DFT results

We ran PET-OMAD-S (machine-learned potential) on Cd7S6Se (space group R3m) (-1% biaxial strain in the (0001) plane) and found that its volume is 25 Å³/atom.
When ordered Al0.25In0.75N (space group Cm) (-2.25% biaxial strain in the (010) plane, other dimensions held) is calculated with PBEsol, the computed bandgap energy is 0.6 eV.
We ran r²SCAN+D3(BJ) on HgF (mercurous fluoride) (space group P63mc) and found that its density ρ is 10.63 g/cc, its ⟨dNN⟩ is 2.421 angstrom, its cell parameter a is 3.108 angstrom, its lattice constant c is 8.197 angstrom and its closest interatomic contact involving mercury is 2.421 angstrom. Measurements on HgF (I4/mmm) find a density of 8.73 g/cm³.
We ran PBE on CeLaTa2S2 (space group P4mm) and found that its volume is 24 Å³/atom.
When AgAsSe2 (space group R-3m) is calculated with PBE, the volume is 22 Å³/atom. Experiment gives it a volume of 22.54 Å³/atom (diffraction).
We ran rigid-ion Morse (force field) on Cu2O (copper(I) oxide) (space group Pn-3m) (+4.5% biaxial strain in the (001) plane) and found that its volume is 13 Å³/atom. As measured, unstrained Cu2O (Pn-3m) has a volume of 12.96 Å³/atom (diffraction).
When Nb3MoN4 (space group P-6m2) is calculated with PET-OMat-S (machine-learned potential), the second-order elastic constant C44 is 181.9 GPa.
We ran PET-MAD-S 1.6 (machine-learned potential) on GaScN2 (space group P4/mmm) and found that its ΔHf is -1.1 eV atom⁻¹.
We ran PBE+D3 on ordered InP0.8As0.2 (space group I-4) (at 6 GPa) and found that its computed min. direct gap is 0.800 eV.
We ran PBE+D3(BJ) on quartz (silica) (space group P3221) (-0.75% biaxial strain in the (11-20) plane) (remark: doubtful) and found that its hole effective mass (harmonic mean over directions) is 3.022 m_0.
We ran MACE-MPA-0 (machine-learned potential) on CdZnSSe (space group P3m1) (on the lattice of HgZnSSe) (remark: without LO-TO splitting) and found that its ω_max(Γ) is 252 cm⁻¹.
We ran PBE on PtRu2GaAl2 (space group Cmmm) (at 2.5 GPa) and found that its maximum distance from Ga to its first-shell neighbors is 2.618 angstrom and its ΔV/V0 is -1.200 %.
We ran PBEsol on GeSb2Se2Te2 (space group R-3m) (at 4 GPa) and found that its volume is 25 Å³/atom.
We ran LDA on BN (boron nitride) (space group Fm-3m) and found that its bulk elastic modulus is 416 GPa. In experiments on BN (4-coordinate), the bulk modulus is 369 GPa.
We ran WC on ordered SnSe0.5S1.5 (space group R-3m) and found that its volume is 24 Å³/atom.
When B2NP (space group P-6m2) (at 2 GPa) is calculated with BLYP+D3(BJ), the electron effective mass is 0.12 m_0.
We ran SCAN on HfZrTaN3 (space group P3m1) (remark: doubtful: it includes the strain energy of another functional's geometry) and found that its ΔHf is -1.6 eV atom⁻¹.
We ran PBE on Co2Cu (space group I4/mcm) (at 9 GPa) and found that its volume is 11 Å³/atom.
We ran AM05 on ordered SnGe0.5Si0.5O3 (space group R3) and found that its electron effective mass is 0.87 m_0.
When Mn5Pd10In4Sb (space group R-3m) is calculated with PBE, the magnetic moment per atom is 1.1 μB per atom.
We ran PBEsol on ordered Cd0.2Zn0.8O (space group Cm) (+0.8% biaxial strain in the (001) plane) and found that its strain energy is 0.536 meV per atom and its mean in-plane normal stress in the tension-positive convention is 0.921 GPa.
We ran PBEsol on Cd3S2Se (space group P3m1) (at 3 GPa) and found that its computed min. direct gap is 0.719 eV.
We ran r2SCAN on Zn3PAs (space group Cmme) and found that its ΔHf is -0.1 eV atom⁻¹.
When AsI3 (arsenic triiodide) (space group P63) is calculated with PET-OMat-S+D3(BJ) (machine-learned potential), the minimum optical phonon frequency ω_min at the Γ point (imaginary modes negative) is 36.51 cm⁻¹.
We ran PET-OMAD-S (machine-learned potential) on KNaSbNbO6 (space group F-43m) (+3% biaxial strain in the (110) plane) and found that its strain energy is 21.92 meV per atom and its mean in-plane normal stress in the tension-positive convention is 8.998 GPa.
We ran LDA on MnFePtNi (space group Cmmm) (at 3 GPa) and found that its maximum distance from Mn to its first-shell neighbors is 2.102 angstrom and its ΔV/V0 is -1.184 %.
We ran LDA on LuPtNiSi2 (space group I4mm) and found that its computed bandgap energy is 0.0 eV.
When In2GaN3 (space group P-3m1) (+2.25% biaxial strain in the (10-10) plane) is calculated with PBE0@PBE, the computed bandgap energy is 2.0 eV.
When PdTe2 (space group P-3m1) (at 3 GPa) is calculated with r2SCAN, the DOS within ~0.2 eV of EF is 0.452 states/eV per atom.
When ordered In0.5Ga0.5BN2 (space group P3m1) is calculated with r2SCAN, the volume is 10 Å³/atom.
We ran GFN1-xTB (tight binding) on NbMo3S8 (space group P-6m2) (-3% biaxial strain in the (0001) plane) (remark: doubtful: it relaxed to a cell whose proportions differ from the given one's by over 8%) and found that its DOS within ~0.4 eV of EF is 0.220 states/eV per atom, its strain energy is 18.18 meV per atom and its mean in-plane normal stress in the tension-positive convention is -5.966 GPa.
We ran PBE+D3(BJ) on P2OTe2 (space group P4/nmm) and found that its volume is 20 Å³/atom.